Computed values

Ta2Mo5 (R-3m), (10-11) surface, 3.8 Å film; r2SCAN+SOC; WF: 4.08 eV
CuSr2O2Br(11-20) slab (R-3m, no. 166), 4.0 Å thick layer; HSE; calculated smallest valence-to-conduction band gap at the same k-point: 2.868 eV
CuSiO3 (Pmma, no. 51); HSE06+D3(BJ) (remark: not the ground state; doubtful); calculated widest band gap in the vicinity of the Fermi level: 3.804 eV; vs experiment: CuSiO3 (dehydrated dioptase, R-3): band gap 3.52 eV (powder, 300 K, UV-VIS reflectance)
HgLiCsF6(11-20) slab (P312, no. 149), 5.5 Å thick layer; DFT-LDA (remark: doubtful: the cells may differ in a second way, such as a distortion that only some of them made, so their differences needn't come from the stated change); ionization potential: 7.96 eV
Au3NiAs8 (R-3, no. 148); DFT-LDA (remark: doubtful: it includes the strain energy of another functional's geometry); formation enthalpy: -0.09 eV/atom
Co2Al5 (P63/mmc), Ga substituting for Al (next to 10 Al and 3 Co), 1 in 20; vdW-DF-cx (remark: doubtful: it includes the strain energy of another functional's geometry); substitutional energy: 0.22 eV
AlZnCuPd(110) slab (P4mm, no. 99), 8.6 Å thick layer; GGA-PBEsol; WF: 4.82 eV
Sr2Ca2Zn3 (R-3m), (10-11) surface, 8.9 Å film; GGA-PBEsol; WF: 2.84 eV